With PET-MAD-S 1.6 (machine-learned potential), we obtain for ordered Li2TiSi0.5Ge0.5O5 (P-4m2, tetragonal) (ε_biax = +1.2% in the (001) plane) a mean atomic volume of 10.5 A^3/atom.
With SevenNet-l3i5 (machine-learned potential), we obtain for Sr3MgNb2O9 (P-3m1, trigonal) a mean atomic volume of 13.4 A^3/atom.
With r²SCAN, we obtain for Ba2SrTi3O9 (Pmm2, orthorhombic) (uniaxial strain ∥ [010]: -1%) a mean atomic volume of 12.6 A^3/atom.
With PET-OMat-S (machine-learned potential), we obtain for Hf5Co4Ni (P4/mmm, tetragonal) (ε_biax = +2% in the (001) plane) a mean atomic volume of 16.1 A^3/atom.
Calculations on CuNiCl4 (Cmmm, orthorhombic) with GGA-PBEsol yield a mean atomic volume of 18.7 A^3/atom.
Calculations on ordered Si0.5Sn0.5 (P-3m1, trigonal) with PET-MAD-S 1.6 (machine-learned potential) yield a mean atomic volume of 27.0 A^3/atom.
With GGA-PBE, we obtain for Ag3NbS4 (P-43m, cubic) a mean atomic volume of 27.8 A^3/atom.
With LDA, we obtain for wurtzite InSb (P63mc, hexagonal) a mean atomic volume of 33.5 A^3/atom. When InSb (F-43m) is measured, the volume is 33.85 Å³/atom (diffraction).
Calculations on ordered HfSn0.5Ge0.5O4 (Cmmm, orthorhombic) (ε_biax = +1% in the (001) plane) with GGA-PBEsol yield a mean atomic volume of 11.8 A^3/atom.
With GGA-PBE, we obtain for ordered AlP0.8As0.2 (R3m, rhombohedral) a mean atomic volume of 21.4 A^3/atom.
Calculations on ZnGeN2 (P-6m2, hexagonal) with optB88-vdW yield a mean atomic volume of 13.7 A^3/atom. Experimentally, ZnGeN2 (Pna21) has a volume of 11.40 Å³/atom (diffraction).
With PBE+D3(BJ), we obtain for PbSiP2 (R3m, rhombohedral) (at a pressure of 4 GPa) (remark: doubtful: the k-mesh, or the interpolation on it, may be too coarse) a mean atomic volume of 22.7 A^3/atom.